{"formula": "D03 triiron aluminide", "case": "-0.75% uniaxial deformation along [110]", "xc": "PBEsol+SOC", "magnetic moment per atom [μ_B/atom]": 1.4, "lab value": "unstrained Fe3Al (Fm-3m): saturation moment per atom = 1.3 μB"}
{"formula": "CrPt6Sn", "sg": "P4/mmm", "xc": "BLYP+SOC", "magnetic moment per atom [μ_B/atom]": 0.4}
{"formula": "FeIrZn4", "sg": "C2/m", "xc": "DFT-HSE06", "magnetic moment per atom [μ_B/atom]": 0.0}
{"formula": "SrEuAg2Cu2Ge4", "sg": "C222", "xc": "DFT-r2SCAN", "magnetic moment per atom [μ_B/atom]": 0.7}
{"formula": "MnRu4Pb3", "sg": "I4/mmm", "case": "(001) in-plane biaxial strain of -0.8%", "xc": "DFT-PBEsol", "magnetic moment per atom [μ_B/atom]": 0.0}
{"formula": "V2MoTe6", "sg": "P-6m2", "xc": "rev-vdW-DF2", "magnetic moment per atom [μ_B/atom]": 0.2}
{"formula": "CmPt2", "sg": "Fd-3m", "case": "pressurized to 6 GPa", "xc": "DFT-PBEsol", "magnetic moment per atom [μ_B/atom]": 2.3}
{"formula": "Mn2STe", "sg": "Pmc21", "xc": "vdW-DF-C09", "magnetic moment per atom [μ_B/atom]": 2.5}
{"formula": "UAu2", "sg": "Cmmm", "case": "(001) in-plane biaxial strain of +1%", "xc": "DFT-PBEsol", "magnetic moment per atom [μ_B/atom]": 0.0}
{"formula": "Li5MnPt6", "sg": "Immm", "case": "with the lattice vectors of Mg5MnPt6", "xc": "HSE12", "magnetic moment per atom [μ_B/atom]": 0.4}
{"formula": "Fe7Co2Al3", "sg": "Cm", "xc": "DFT-HSE06", "magnetic moment per atom [μ_B/atom]": 1.8}
{"formula": "Ce2PdIn8", "sg": "P4/mmm", "case": "+1.5% uniaxial deformation along [100]", "xc": "DFT-PBEsol", "magnetic moment per atom [μ_B/atom]": 0.1}
{"formula": "Fe3GaCd2", "sg": "P4/mmm", "xc": "DFT-PBEsol", "magnetic moment per atom [μ_B/atom]": 1.1}
{"formula": "Mn3Ge", "sg": "Pm-3n", "case": "with the lattice vectors of Mo3Ge", "xc": "DFT-r2SCAN", "magnetic moment per atom [μ_B/atom]": 2.8, "lab value": "unstrained Mn3Ge (D0_22, I4/mmm): saturation moment per atom = 0.23 μB (298 K, composition Mn3.4Ge)"}
{"formula": "BaCr2O5", "sg": "Pmmn", "case": "+4.5% strain along [001], no Poisson relaxation", "xc": "DFT-r2SCAN", "magnetic moment per atom [μ_B/atom]": 0.0}
{"formula": "NpBr3", "sg": "P63/m", "xc": "LDA+U", "magnetic moment per atom [μ_B/atom]": 1.0}
{"formula": "Fe4Pt3Ni", "sg": "C2/m", "xc": "HISS", "magnetic moment per atom [μ_B/atom]": 1.8}
{"formula": "TiCo", "sg": "Pm-3m", "case": "-3.6% uniaxial deformation along [111]", "xc": "vdW-DF", "remark": "doubtful", "magnetic moment per atom [μ_B/atom]": 0.4}
{"formula": "FePtNi4", "sg": "C2/m", "xc": "DFT-PBEsol", "magnetic moment per atom [μ_B/atom]": 0.9}
{"formula": "Mn2Al", "sg": "P-62m", "xc": "SCAN+rVV10", "magnetic moment per atom [μ_B/atom]": 1.9}
{"formula": "VPt2S6", "sg": "P-3m1", "xc": "PBEsol+SOC", "magnetic moment per atom [μ_B/atom]": 0.1}
{"formula": "VSn3S8", "sg": "P3m1", "xc": "rev-vdW-DF2", "magnetic moment per atom [μ_B/atom]": 0.1}
{"formula": "Na2MnSnTe4", "sg": "P-4", "xc": "PBEsol+SOC", "magnetic moment per atom [μ_B/atom]": 0.0}
{"formula": "CoPt3", "sg": "Pm-3m", "case": "+1.5% uniaxial strain along [110], other dimensions held", "xc": "BEEF-vdW", "remark": "doubtful", "magnetic moment per atom [μ_B/atom]": 0.8, "lab value": "unstrained Co0.25Pt0.75 (Pm-3m): saturation moment per atom = 0.61 μB"}